Computed values

Compound & Space group & lab value & Theory & Atomic volume [Å3/atom] \\
\hline
Hg5SeTe4 & Cm, monoclinic & - & MACE-MPA-0 (machine-learned potential) & 35.9 \\
Hf3SiO8 & Cmmm & - & BLYP & 11.9 \\
K8Sn3SiO12 & Pm, monoclinic & - & r²SCAN & 16.6 \\
chalcopyrite CuGaS2 & I-42d & volume 18.72 Å³/atom (diffraction) & GGA-PBE & 19.5 \\
NbRu2Ti & Fm-3m, cubic & - & SevenNet-0 (machine-learned potential) & 15.4 \\
rock-salt lead monotelluride & Fm-3m, cubic & volume 33.36 Å³/atom (120 K, diffraction) & GGA-PBE & 35.4 \\
SnS & Pnma & volume 24.31 Å³/atom (diffraction) & DFT-LDA & 23.1 \\
NbSe2 & Cm & NbSe2 (P-6m2): volume 21.56 Å³/atom (diffraction) & PBE+D3(BJ) & 20.9 \\
chalcopyrite AISe & - & volume 27.27 Å³/atom (diffraction) & PET-MAD-S 1.6+D3(BJ) (machine-learned potential) & 27.5 \\
AuCu3Sn4 & C2/m & - & PET-OMat-S (machine-learned potential) & 20.6 \\
Lu4S5O & C2 & - & MACE-MPA-0+D3(BJ) (machine-learned potential) & 21.0 \\
Ga2TeSe & P-3m1, trigonal & - & r2SCAN+D3(BJ) & 27.4 \\
NiAs-type chromium monoantimonide & - & volume 19.88 Å³/atom (diffraction) & DFT-LDA & 18.5 \\
Pb4GeSeTe4 & R3m, rhombohedral & - & GGA-PBEsol & 30.8 \\
SnGeO4 & I41md, tetragonal & - & DFT-LDA & 10.6 \\
NaYBi & I4/mmm, tetragonal & - & GGA-PBE & 29.5 \\